First-principles data

## osmium (No. 191), no spin
r2SCAN results
volume per atom: 15.5 Å³/atom
experiment: Os (P63/mmc): volume 13.98 Å³/atom (diffraction)

## Na2Ta4W5H11 (I-4m2)
r2SCAN results
volume per atom: 10.5 Å³/atom

## trititanium pentaoxide (No. 12)
r2SCAN results
volume per atom: 10.6 Å³/atom
experiment: Ti3O5 (Cmcm): volume 10.77 Å³/atom (diffraction)

## CuLiMnSe2 (No. 82)
r2SCAN results
volume per atom: 20.2 Å³/atom

## Ge2KPt4 (No. 141)
r2SCAN results
volume per atom: 18.3 Å³/atom

## BaSnS2 (Cc)
r²SCAN+rVV10 results
volume per atom: 29.5 Å³/atom
experiment: BaSnS2 (P21/c): volume 28.57 Å³/atom (diffraction)

## Br3SbSr3 (No. 221)
r²SCAN+rVV10 results
volume per atom: 37.2 Å³/atom

## Rb2FeAuCl6 (I4/mmm)
r²SCAN+rVV10 results
volume per atom: 26.1 Å³/atom

## Cl2CuLi (No. 194)
r2SCAN results
volume per atom: 20.8 Å³/atom

## AlIr2Li2Ta3 (No. 122)
PBE results
volume per atom: 15.3 Å³/atom

## B2IrPt (No. 187)
r2SCAN results
volume per atom: 11.3 Å³/atom

## aluminium thiophosphate (No. 137)
r²SCAN+rVV10 results
volume per atom: 25.2 Å³/atom
experiment: AlPS4 (P222): volume 23.99 Å³/atom (diffraction)

## MnNi2P2 (No. 115)
r²SCAN+rVV10 results
volume per atom: 14.6 Å³/atom

## Br6ClCrCu4 (No. 216)
r²SCAN+U results
volume per atom: 26.6 Å³/atom

## lithium perchlorate (No. 63)
r²SCAN+rVV10 results
volume per atom: 11.0 Å³/atom
experiment: LiClO4 (Pnma): volume 11.91 Å³/atom (173 K, diffraction)

## titanium(III) chloride (No. 2)
rev-vdW-DF2 results
volume per atom: 22.6 Å³/atom
experiment: TiCl3 (R-3): volume 24.04 Å³/atom (diffraction)

## barium zirconium borate (No. 167)
PBE results
volume per atom: 13.5 Å³/atom
experiment: BaZr(BO3)2 (R3c): volume 13.07 Å³/atom (diffraction)

## Cl6NbW (No. 5)
r²SCAN+U+rVV10 results
volume per atom: 23.2 Å³/atom

## BiCoSc (No. 216)
r2SCAN results
volume per atom: 20.3 Å³/atom

## Sr2NiScO6 (Fm-3m)
r²SCAN+U results
volume per atom: 11.9 Å³/atom

## FeNi2Ti (No. 123)
r2SCAN results
volume per atom: 11.8 Å³/atom

## F5NbOV (No. 1)
r²SCAN+U results
volume per atom: 13.2 Å³/atom

## sodium aluminium hydride (No. 5)
PBE results
volume per atom: 13.7 Å³/atom
experiment: NaAlH4 (I41/a): volume 11.92 Å³/atom (diffraction)

## CrI3Na (No. 62)
r²SCAN+rVV10 results
volume per atom: 31.4 Å³/atom

## Cu3S4V (No. 121)
r²SCAN+rVV10 results
volume per atom: 17.5 Å³/atom
experiment: Cu3S4V (P-43m): volume 19.59 Å³/atom (diffraction)

## I2S6Se2 (No. 15)
r²SCAN+D3 results
volume per atom: 31.9 Å³/atom

## Mn2O6Te (No. 14)
r²SCAN+U results
volume per atom: 10.8 Å³/atom

## monoclinic CaGe2O5
PBE results
volume per atom: 11.9 Å³/atom
experiment: CaGe2O5 (P1): volume 11.28 Å³/atom (diffraction)

## NbNiPt (No. 40), no spin
r2SCAN results
volume per atom: 14.7 Å³/atom

## tetragonal dizinc titanate
r2SCAN results
volume per atom: 10.8 Å³/atom
experiment: volume 10.81 Å³/atom (diffraction)

## AgCsSb (No. 63)
r2SCAN results
volume per atom: 41.7 Å³/atom

## lanthanum monochloride (No. 166)
r²SCAN+rVV10 results
volume per atom: 33.0 Å³/atom